Calculated properties

According to evGW@r2SCAN, C4H4Cl2 (P-1, triclinic) (at 6 GPa) has a calculated smallest direct gap of 4.583 eV.
At the HSE06+D3 level, C8H16N2O8S2 (P-1, triclinic) shows a calculated smallest direct gap of 4.796 eV.
At the mTASK level, Cd1 Pb4 Se2 Te3 (I4mm, tetragonal) shows a calculated smallest direct gap of 1.382 eV.
According to DFT (PBEsol), ordered Cu2Zn0.5Cd0.5SiS2Se2 (P1, triclinic) (+1% uniaxial strain along [010]) has a calculated smallest direct gap of 0.726 eV.
According to GW (G0W0 from PBE), wurtzite LiBr (P63mc) (at 1.5 GPa) has a calculated smallest direct gap of 7.523 eV. In experiments on LiBr (rock salt, Fm-3m) at ambient pressure, the band gap is 7.6 eV (mostly low-temperature values).
At the DFT-LDA level, B3 beryllium selenide (-3% biaxial strain in the (111) plane, other dimensions held) shows a calculated smallest direct gap of 4.339 eV. Experiment gives unstrained BeSe (zincblende, F-43m) a smallest direct gap of 5.5 eV (direct gap at zone centre).
According to HSE06 hybrid DFT, Bi2Se3 (bismuth selenide) (P31c, trigonal) has a calculated smallest direct gap of 1.312 eV. In the lab, Bi2Se3 (trigonal layered, R-3m) shows a band gap of 0.2 eV (optical measurement).
According to rev-vdW-DF2, Hf1 Pt1 S6 Sn1 (P3m1, trigonal) (on the lattice of HfSnPtSe6) has a calculated smallest direct gap of 1.266 eV.
According to HSE06 hybrid DFT, Al1 B1 In2 N4 (R3m, rhombohedral) has a calculated smallest direct gap of 1.745 eV.
At the HSE06 hybrid DFT level, Ge4 Si3 (C2/m, monoclinic) (at 2 GPa) shows a calculated smallest direct gap of 1.550 eV.
According to HSE06+D3, C22H18N4O6S2 (P2_1/c, monoclinic) (+1% uniaxial strain along [100]) has a calculated smallest direct gap of 2.162 eV.
At the DFT (PBEsol) level, In1 N6 Sc4 Y1 (P2/m, monoclinic) (on the lattice of YSc4GaN6) shows a calculated smallest direct gap of 0.359 eV.
According to CAM-B3LYP, Cd1 S1 Se5 Zn5 (P3m1, trigonal) has a calculated smallest direct gap of 4.877 eV.
At the r2SCANh level, thortveitite (scandium disilicate) (C2/m, monoclinic) (at 7.5 GPa) shows a calculated smallest direct gap of 6.398 eV.
According to evGW0@r2SCAN, Al4 As5 Ga2 P1 (P3m1, trigonal) has a calculated smallest direct gap of 2.188 eV.
At the r2SCAN meta-GGA level, S2 Sc2 Te1 (P-3m1, trigonal) shows a calculated smallest direct gap of 1.446 eV.
At the vdW-DF2 level, C10H16N2O2 (P-1, triclinic) (at 1 GPa) shows a calculated smallest direct gap of 3.106 eV.
According to HSE06 hybrid DFT, CuInTe2 (copper indium telluride) (I-42d, tetragonal) (-1% biaxial strain in the (001) plane) has a calculated smallest direct gap of 1.021 eV. Measurements on unstrained CuInTe2 (chalcopyrite, I-42d) find a band gap of 0.95 eV (298 K).
At the HSEsol level, InSeCl (indium selenide chloride) (P3m1, trigonal) shows a calculated smallest direct gap of 2.501 eV.
According to B1WC, ordered Cs0.75Na0.25S (Immm, orthorhombic) has a calculated smallest direct gap of 2.810 eV.
According to B1WC, Ba1 F1 Sc1 Sn1 (P4/nmm, tetragonal) has a calculated smallest direct gap of 1.342 eV.
According to rev-vdW-DF2, orthorhombic silicon diselenide (+1.5% biaxial strain in the (001) plane) has a calculated smallest direct gap of 1.695 eV.
According to HSE06 hybrid DFT, Cu3TeS3F (R3m) has a calculated smallest direct gap of 1.968 eV and a hole effective mass (harmonic mean over directions) of 0.681 m0.
At the HSE06 hybrid DFT level, Ag1 Cs4 Li3 Te8 Ti2 (C2, monoclinic) (+1% biaxial strain in the (001) plane) shows a calculated smallest direct gap of 2.289 eV.